## Ge5Si (R3, rhombohedral)
PBE results
unit cell dimension a: 6.975 angstrom
c-axis lattice parameter: 19.88 angstrom

## zinc(II) selenide (I-4m2, tetragonal)
Stillinger-Weber (force field) results
mean atomic volume: 22.8 Å^3/atom
experiment: ZnSe (F-43m): volume 22.76 Å³/atom (diffraction)

## (010) Ti5VC6 surface (C2/m, monoclinic), 9.0 Å thick film
r2SCAN results
mean density of states in a window of roughly ±0.2 eV centred on E_F: 0.370 states/eV per atom

## Ti2N2O (Cmc2_1, orthorhombic)
PBEsol results
unit cell dimension a: 10.03 angstrom
unit-cell parameter b: 5.984 angstrom
c-axis lattice parameter: 5.427 angstrom
crystallographic density D_x: 2.849 g/cm3
⟨d_NN⟩: 1.845 angstrom
mean bond length at the Ti site for 4-fold coordination: 1.881 angstrom

## (001) Hf2Au surface (I4/mmm, tetragonal), 11.5 Å thick film
PBEsol results
⟨d_NN⟩: 2.912 angstrom
film thickness t from the outermost nuclear positions: 9.332 angstrom
shortest interatomic distance: 2.911 angstrom

## CdMnS2 (Pmn21), (100) surface, 8.2 Å film
PBE results
theoretical band gap: 0.85 eV
experiment: bulk Mn0.5Cd0.5S (alloy): optical gap 2.24 eV (powder, direct-gap plot, (αhν)^2, diffuse reflectance Tauc plot)

## PbAs2O6 (P-31m)
PBE results
ε(0): 19.4

## Mo3VS2Te6 (Pmm2)
rev-vdW-DF2 results
formation energy from the elements: -0.42 eV/atom

## Yb4SO3 (Pm-3m, cubic)
PBE results
remark: doubtful
formation energy from the elements: -2.46 eV/atom

## akimotoite (magnesium metasilicate), (10-11) slab, 8.0 Å thick film
PBE results
surface energy σ: 1.56 J/m^2

## chalcopyrite CuGaSe2 (I-42d), (110) surface, 5.9 Å film
HSE06 results
theoretical band gap: 1.44 eV
experiment: bulk CuGaSe2 (chalcopyrite, I-42d): band gap 1.68 eV (300 K)

## bismuth oxyselenide (I4/mmm, tetragonal)
PBEsol results
mean atomic volume: 18.2 Å^3/atom
experiment: volume 18.49 Å³/atom (diffraction)